Simulation summary

Ti2V2C3 (titanium vanadium carbide) [#12] by r²SCAN → cell volume per atom 10.8 Å³ per atom
intermetallic AgAuIn4 [#187] by GGA-PBEsol → cell volume per atom 22.1 Å³ per atom
BaLaMn2S5 (barium lanthanum manganese sulfide) [#123], at 2 GPa by GGA-PBEsol → cell volume per atom 20.6 Å³ per atom
InSb2Se4 [#12], C2/m order with 47% unlike pairs by r2SCAN+D3(BJ) → cell volume per atom 26.5 Å³ per atom
AgRhGeS4 [Imma] by r²SCAN → cell volume per atom 18.8 Å³ per atom
zirconium monotelluride (ZrTe) [#187] by PET-OMAD-S (machine-learned potential) → cell volume per atom 23.4 Å³ per atom; vs experiment: volume 23.68 Å³/atom (diffraction)
Mn3FeCo2Ni6 [Pmm2], +2% biaxial strain in the (001) plane by GGA-PBEsol → cell volume per atom 11.1 Å³ per atom
Hf3Pt [Pm-3n] by r2SCAN+rVV10 → cell volume per atom 19.2 Å³ per atom
MgZnSSe [#160] by PET-MAD-S 1.6 (machine-learned potential) → cell volume per atom 22.7 Å³ per atom
CrInTe4 [P2/m] by GGA-PBEsol → cell volume per atom 27.3 Å³ per atom
intermetallic InTiPt6 [#123] by PET-MAD-S 1.6 (machine-learned potential) → cell volume per atom 15.7 Å³ per atom
intermetallic LuPt2Ni [#123] by BEEF-vdW → cell volume per atom 16.4 Å³ per atom
Zr2Ge (zirconium germanide) [#129] by PET-MAD-S 1.6 (machine-learned potential) → cell volume per atom 20.4 Å³ per atom
Cr3Mo3Si2 (chromium molybdenum silicide) [#148], at 7.5 GPa by SevenNet-0 (machine-learned potential) → cell volume per atom 12.9 Å³ per atom
BaVAs2O8 [#12], at 5 GPa by PET-OMat-S (machine-learned potential) → cell volume per atom 14.0 Å³ per atom; vs experiment: BaVAs2O8 (P21/c) at ambient pressure: volume 13.99 Å³/atom (diffraction)
Nb3Au [Pm-3n], -3.6% biaxial strain in the (001) plane by BEEF-vdW → cell volume per atom 17.2 Å³ per atom; vs experiment: unstrained Nb3Au (Pm-3n): volume 17.73 Å³/atom (diffraction)